Simulation summary

Within HSE06+D3, Br₃F in Cmc2₁, no. 36 (at 2 GPa) is found to have a V/N of 25.5 Å^3/atom.
C20H12N4NiS8 in P-1 was studied in r²SCAN+D3(BJ), where its V/N equals 12.4 Å^3/atom. When it is measured, the volume is 13.13 Å³/atom (293 K, diffraction).
Within EAM (force field), AlCuNi in Imma, no. 74 (remark: without LO-TO splitting) is found to have a maximum zone-center phonon frequency (no LO-TO splitting) of 362 cm⁻¹.
PtRu₃ in Imm2, no. 44 ([100], [010] shear strain component = +3%) was studied in WC, where its DOS near EF (about ±0.2 eV) equals 1.087 states/eV per atom and its mean magnitude of the group velocity on the Fermi surface equals 3.803 10⁵ m/s.